{"formula": "tetragonal PbHfN2", "sg": "P4/nmm", "xc": "DFT-PBEsol", "volume [Å³/atom]": 16}
{"formula": "trigonal HfZr3STe7", "sg": "P3m1", "xc": "r2SCAN+D3(BJ)", "volume [Å³/atom]": 30}
{"formula": "rhombohedral Ag6SeO6", "sg": "R-3", "case": "(11-20) plane strained biaxially by -1%", "xc": "DFT-r2SCAN", "volume [Å³/atom]": 14}
{"formula": "trigonal In4GaBN6", "sg": "P3", "xc": "SevenNet-l3i5+D3(BJ) (machine-learned potential)", "volume [Å³/atom]": 13}
{"formula": "tetragonal ordered Hf0.25Ti0.75O2", "sg": "P422", "xc": "DFT-PBEsol", "volume [Å³/atom]": 10}
{"formula": "rhombohedral Cd5Hg3Se6Te2", "sg": "R3m", "case": "uniaxial strain ε = -0.75% along [1-100]", "xc": "MACE-MPA-0 (machine-learned potential)", "volume [Å³/atom]": 32}
{"formula": "tetragonal Eu3Mg4Y", "sg": "P4/mmm", "xc": "DFT-HSE06", "volume [Å³/atom]": 33}
{"formula": "chalcopyrite CdSnP2", "case": "(001) plane strained biaxially by +3%", "xc": "DFT-HSE06", "volume [Å³/atom]": 26}
{"formula": "SrRuTeO6", "sg": "P312", "case": "-2.25% biaxial strain in the (0001) plane", "xc": "DFT-r2SCAN", "volume [Å³/atom]": 14}
{"formula": "Ca2Rh3Zn", "sg": "R-3m", "xc": "SOGGA", "volume [Å³/atom]": 17}
{"formula": "PbSe", "sg": "Pm-3m", "case": "at 6 GPa", "measured": "PbSe (Fm-3m) at ambient pressure: volume = 28.71 Å³/atom (diffraction)", "xc": "DFT-r2SCAN", "volume [Å³/atom]": 24}
{"formula": "orthorhombic NiIr5", "sg": "Cmmm", "case": "(001) plane strained biaxially by +1%", "xc": "PET-OMAD-S (machine-learned potential)", "volume [Å³/atom]": 14}
{"formula": "Ta5CoRu5Pt", "sg": "Imm2", "xc": "SevenNet-l3i5 (machine-learned potential)", "volume [Å³/atom]": 16}
{"formula": "cubic Zr3As4", "sg": "I-43d", "case": "uniaxial strain ε = -0.8% along [001]", "xc": "DFT-PBEsol", "volume [Å³/atom]": 19}
{"formula": "monoclinic TiWV2C4", "sg": "C2/m", "xc": "DFT-r2SCAN", "volume [Å³/atom]": 10}
{"formula": "tetragonal CaTiN2", "sg": "I41/amd", "measured": "CaTiN2 (Pmmn): volume = 13.41 Å³/atom (293 K, diffraction)", "xc": "DFT-r2SCAN", "volume [Å³/atom]": 12}
{"formula": "wurtzite AlSb", "measured": "AlSb (F-43m): volume = 28.86 Å³/atom (diffraction)", "xc": "WC", "volume [Å³/atom]": 30}
{"formula": "La2Ni2Au", "sg": "Cmmm", "case": "-0.8% biaxial strain in the (001) plane", "xc": "MACE-MPA-0 (machine-learned potential)", "volume [Å³/atom]": 22}
{"formula": "Ba2PtO2F2", "sg": "I4/mmm", "xc": "DFT-PBEsol", "volume [Å³/atom]": 17}
{"formula": "orthorhombic Ti3CoPd2Ge3", "sg": "Amm2", "case": "(001) plane strained biaxially by -0.5%", "xc": "DFT-PBEsol", "volume [Å³/atom]": 15}
{"formula": "tetragonal LaCoGe", "sg": "P4/nmm", "measured": "volume = 20.60 Å³/atom (diffraction)", "xc": "MACE-MPA-0 (machine-learned potential)", "volume [Å³/atom]": 21}
{"formula": "Au3Ge", "sg": "P63/mmc", "xc": "DFT-r2SCAN", "volume [Å³/atom]": 18}
{"formula": "cubic Au", "sg": "Im-3m", "measured": "Au (Fm-3m): volume = 16.88 Å³/atom (293 K, diffraction)", "xc": "DFT (LDA)", "volume [Å³/atom]": 17}
{"formula": "orthorhombic IrCuAl2", "sg": "Cmme", "xc": "HSE12s+SOC", "volume [Å³/atom]": 13}